formula	symmetry	system	theory	remark	result	expt.
MgCd7S4Se4	P1	In substituting for Cd (site 2 of 7), 1 in 14	GGA-PBEsol	-	theoretical widest band gap in the vicinity of the Fermi level 0.795 eV; theoretical energy of the lowest unoccupied state relative to the highest occupied state 0.000 eV	-
CdSn₂ZnO₄ (cadmium tin zinc oxide)	Pm	point defect P_O (next to 1 Cd and 3 Sn), site fraction 1/16	mBEEF	-	theoretical widest band gap in the vicinity of the Fermi level 0.694 eV; theoretical energy of the lowest unoccupied state relative to the highest occupied state 0.000 eV	-
Ga₂AlBAs₄	Cm	neutral point defect Cuᵢ, cell size N_atoms = 48	HSE	-	theoretical widest band gap in the vicinity of the Fermi level 0.911 eV; theoretical energy of the lowest unoccupied state relative to the highest occupied state 0.000 eV	-
In₃SeF₇	-	two-dimensional crystal	HISS	-	theoretical widest band gap in the vicinity of the Fermi level 5.028 eV; theoretical energy of the lowest unoccupied state relative to the highest occupied state 5.028 eV	-
Bi₂WO₆ (bismuth tungsten oxide)	P4₂/mnm	point defect N_O (2-fold site), site fraction 1/24	HSE	doubtful: the cell may not be fully relaxed	theoretical widest band gap in the vicinity of the Fermi level 2.403 eV	-
Y₂LuAlO₆ (yttrium lutetium aluminum oxide)	R3̄	-	DD-r²SCANH	-	theoretical widest band gap in the vicinity of the Fermi level 7.060 eV; theoretical energy of the lowest unoccupied state relative to the highest occupied state 7.060 eV	-
chalcopyrite-type ZnSiP₂	-	point defect Co_Zn, site fraction 1/8	BEEF-vdW	doubtful	theoretical widest band gap in the vicinity of the Fermi level 0.469 eV	ZnSiP2 (chalcopyrite, I-42d): band gap = 2.1 eV (earlier experiments on single crystals)
ScMnF₅ (scandium manganese fluoride)	C2/c	neutral point defect V_F (site 1 of 3), cell size N_atoms = 28	r²SCAN+rVV10	-	theoretical widest band gap in the vicinity of the Fermi level 1.704 eV; theoretical energy of the lowest unoccupied state relative to the highest occupied state 1.704 eV	-